PdPtF6 (R-3): calculated and measured properties

Curie temperature: calculated: r²SCAN 51 K | lab: 25 K
Lattice constant a: calculated: r²SCAN 5.033 Å; GGA-PBE 5.264 Å; GGA-PBEsol 5.043 Å | lab: 5.04 Å (LiSbF6 type)
Volume: calculated: GGA-PBE 14.41 Å³/atom; GGA-PBEsol 13.4 Å³/atom; OFR2 12.88 Å³/atom; SG4 13.76 Å³/atom; rev-vdW-DF2 13.14 Å³/atom; r2SCAN0 13.08 Å³/atom; r²SCAN 13.1 Å³/atom; r2SCAN+rVV10+SOC 12.77 Å³/atom; PET-MAD-S 1.6 (machine-learned potential) 13.58 Å³/atom; MACE-MPA-0 (machine-learned potential) 14.64 Å³/atom; PET-OMat-S (machine-learned potential) 13.93 Å³/atom | lab: 13.11 Å³/atom (diffraction)